{"compound": "Mg2IrO4", "space_group": "No. 10", "method": "r2SCAN", "density of states within about 0.2 eV of the Fermi energy [states/eV per atom]": 0.336, "degree of spin polarisation around EF [%]": -83.59, "shear modulus (VRH average) [GPa]": 73.11, "modulus of elasticity (Hill average) [GPa]": 187.8, "maximum site-projected spin moment [Bohr magnetons]": 0.459, "ν (Hill average)": 0.284}
{"compound": "CaHgGe", "space_group": "P63/mmc", "method": "SCAN", "density of states within about 0.2 eV of the Fermi energy [states/eV per atom]": 0.142}
{"compound": "MnF2", "space_group": "P4/nbm", "experiment": "MnF2 (P42/mnm): volume = 13.10 Å³/atom (diffraction)", "method": "r2SCAN", "mean atomic volume [A^3/atom]": 11.5}
{"compound": "MoAs2", "space_group": "No. 36", "method": "r2SCAN", "lattice parameter a [Å]": 3.276, "lattice constant b [Å]": 11.77, "lattice parameter c [Å]": 5.321, "mass density [g/cm³]": 7.958, "avg. NN distance rNN [Å]": 2.466, "shortest As nearest-neighbour distance [Å]": 2.404}
{"compound": "LiBi", "space_group": "Pm-3m", "method": "TPSS", "mean atomic volume [A^3/atom]": 23.0}
{"compound": "ScHf2Fe9", "space_group": "R-3m", "system": "-4.5% uniaxial strain along [0001], other dimensions held", "method": "PET-OMat-S (machine-learned potential)", "strain energy Es [meV/atom]": 19.48, "applied uniaxial stress (σ > 0 for tension) [GPa]": -10.14}
{"compound": "H4Hg2N2BrCl", "space_group": "No. 25", "system": "-2.4% equibiaxial strain in (001)", "method": "HSE06", "lattice parameter a [Å]": 4.398, "lattice constant b [Å]": 6.699, "lattice parameter c [Å]": 5.471, "mass density [g/cm³]": 5.651, "avg. NN distance rNN [Å]": 1.528, "shortest H nearest-neighbour distance [Å]": 1.021}
{"compound": "CsCl-type YSb", "space_group": "No. 221", "method": "HSEsol", "remark": "doubtful", "average vF [10⁵ m/s]": 4.805}
{"compound": "Ba3CaTa4Ir4", "space_group": "No. 107", "system": "+2.4% [100] uniaxial strain", "method": "PBEsol", "mean atomic volume [A^3/atom]": 25.6}
{"compound": "Pt5PbP", "space_group": "P4/mmm", "system": "-1.2% biaxial strain in the (110) plane", "method": "rVV10", "density of states within about 0.2 eV of the Fermi energy [states/eV per atom]": 0.363}
{"compound": "MoW3Se7Te", "space_group": "No. 156", "method": "r2SCAN+D3(BJ)", "E_f [eV per atom]": -0.58}
{"compound": "Cu2Sb-type MnAlGe", "space_group": "No. 129", "system": "-2.25% equibiaxial strain in (001)", "experiment": "unstrained MnAlGe (Cu2Sb type, P4/nmm): saturation moment per atom = 0.567 μB (spontaneous moment)", "method": "TM", "magnetic moment per atom [μB/atom]": 0.66}
{"compound": "RbK2Cu3P2", "space_group": "No. 166", "method": "PET-MAD-S 1.6 (machine-learned potential)", "B0 [GPa]": 28}
{"compound": "D022 TiAl3", "method": "PBEsol", "remark": "without LO-TO splitting", "maximum zone-center phonon frequency (no LO-TO splitting) [1/cm]": 349}
{"compound": "Ta2MoWS8", "space_group": "No. 25", "method": "HSE06+D3(BJ)", "calculated band gap Eg [eV]": 0.00}
{"compound": "Cr5B3", "space_group": "No. 140", "system": "+1.5% equibiaxial strain in (001)", "method": "r2SCAN", "perpendicular strain ε⊥ along the (001) normal [%]": -0.905}